Computed values

crystal & space group & case & functional & remark & highest-frequency Γ mode without LO–TO splitting [cm-1] & measured \\
\hline
HgLa & Pm$\bar{3}$m & at the lattice parameters of LaZn & MACE-MPA-0 (machine-learned potential) & without LO-TO splitting & 101 & - \\
titanium dioxide & P6$_2$22 & biaxially strained by -1.5% in the (11$\bar{2}$0) plane & GGA-PBEsol & without LO-TO splitting & 989 & unstrained TiO2 (rutile, P42/mnm): highest zone-centre phonon 826 cm⁻¹ (Raman-active B2g mode) \\
AsGaInSb & Pmm2 & - & GGA-PBE & without LO-TO splitting & 212 & - \\
gallium selenide & - & 2D sheet, uniaxial strain of +1.6% parallel to the shortest primitive vector, no Poisson relaxation & PET-MAD-S 1.6+D3(BJ) (machine-learned potential) & without LO-TO splitting & 299 & - \\
BaKNbO$_6$Ti & F$\bar{4}$3m & - & MACE-MPA-0+D3(BJ) (machine-learned potential) & without LO-TO splitting & 816 & - \\
InN$_4$Sc$_2$Y & I4/mmm & - & PET-MAD-S 1.6+D3(BJ) (machine-learned potential) & without LO-TO splitting & 539 & - \\
B1 zinc oxide & - & - & PET-MAD-S 1.6+D3(BJ) (machine-learned potential) & without LO-TO splitting & 270 & ZnO (P63mc): highest zone-centre phonon 551.7 cm⁻¹ (single crystal, 10 K, inelastic neutron scattering) \\
AsBrMo & R3m & at 1 gigapascals & r²SCAN+rVV10 & without LO-TO splitting & 317 & - \\
half-Heusler CoNbSb & - & biaxially strained by +2.4% in the (001) plane & GGA-PBEsol & without LO-TO splitting & 219 & - \\
SnGe & Fmmm & - & GGA-PBE & without LO-TO splitting & 192 & - \\
ordered Si$_{0.5}$Ge$_{0.5}$ & Ama2 & - & MACE-MPA-0 (machine-learned potential) & without LO-TO splitting & 396 & Si0.5Ge0.5 (diamond-type random alloy, Fd-3m): highest zone-centre phonon 490 cm⁻¹ (film, 300 K, Raman scattering) \\
defect chalcopyrite mercury thiogallate & I$\bar{4}$ & uniaxially strained by +1% along [001] & GGA-PBEsol & without LO-TO splitting & 359 & - \\